DFT results

formula & space group & system & theory & remark & computed minimum direct energy gap [eV] & measured \\
\hline
beta-Si3N4 & P63/m & at 6 GPa & r2SCAN0 & - & 7.245 & Si3N4 (cubic spinel, Fd-3m) at ambient pressure: band gap = 4.8 eV (powder, soft X-ray absorption and emission spectroscopy) \\
monoclinic ordered Sn$_{0.5}$Ge$_{0.5}$O$_2$ & #14 & biaxially strained by +1.6% in the (001) plane & DFT (PBE) & - & 0.756 & - \\
HfSn3O8 & P-4m2 & - & revPBE & - & 1.299 & - \\
tin monoxide (SnO) & - & two-dimensional crystal, uniaxial strain of +3% parallel to the shortest primitive vector, no Poisson relaxation & HSE06@PBE & - & 4.018 & - \\
Sc2YN3 & Immm & - & DFT (r2SCAN) & - & 0.957 & - \\
cubic zirconium dioxide & #225 & - & hybrid DFT (HSE06) & - & 5.498 & ZrO2 (monoclinic, P21/c): smallest direct gap = 5.3 eV (electron energy loss spectroscopy) \\
monoclinic In$_4$ScYN$_6$ & #8 & - & PBEsol0 & - & 3.095 & - \\
trigonal titanium disulfide (TiS$_2$) & #164 & - & LAK & doubtful: the gap is so narrow that the bands may be crossed or inverted & 0.709 & - \\
ScGa2BP4 & Pm & at 8 GPa & DFT (LDA) & - & 0.621 & - \\
cubic carbon (C) & #227 & - & PBE0@PBE & - & 7.625 & smallest direct gap = 7.3 eV (diamond, 298 K) \\
MgCdZn2O4 & Pm & -0.8% biaxial strain in the (001) plane & HSE06@PBE & - & 2.255 & - \\
cubic PbTiO3 & Pm-3m & - & DFT (LDA) & - & 1.641 & - \\
trigonal ZnSnO$_2$ & #156 & - & DFT (PBEsol) & doubtful: the gap is so narrow that the bands may be crossed or inverted & 0.572 & - \\
Tl3NbSe4 & I-43m & +2% biaxial strain in the (110) plane & HSE06@PBE & - & 2.695 & - \\
orthorhombic germanium difluoride (GeF$_2$) & #62 & +3% [010] uniaxial strain & rev-vdW-DF2 & - & 4.470 & - \\
Ba2LaNbO6 & Fm-3m & on the lattice of Ba2LuNbO6 & PBE0@PBE & - & 5.642 & - \\
tetragonal HfZrCa$_2$O$_6$ & #123 & - & DFT (PBE) & - & 3.539 & - \\
Sc2InGaS6 & R3 & - & DFT (LDA) & - & 1.516 & - \\
GaAl4Sb5 & Imm2 & -2.25% biaxial strain in the (010) plane, other dimensions held & HSE06@PBE & - & 1.603 & Al0.8Ga0.2Sb (alloy, F-43m): band gap = 1.49 eV (300 K, cast ingot, p-type 8.6e17 to 2.8e18 cm-3, optical) \\
stishovite (silica) & - & +2.4% [110] uniaxial strain & DFT (PBEsol) & - & 5.133 & unstrained SiO2 (P42/mnm): optical gap = 8.75 eV (single crystal, 290 K, optical absorption threshold) \\
orthorhombic ordered W$_{0.75}$Mo$_{0.25}$Se$_2$ & #25 & ε = +3.6% along [010], all other strain components zero & DFT (LDA) & - & 1.077 & - \\
monoclinic cesium dihydrogen arsenate (CsH$_2$AsO$_4$) & #4 & - & HSE06@PBE & - & 5.780 & - \\
zircon-type BTaO$_4$ & - & - & DFT (PBE) & - & 3.639 & - \\
wurtzite zinc sulphide & #186 & - & RPBE+D3 & - & 2.363 & band gap = 3.91 eV (2H, 2 K, gap at Gamma) \\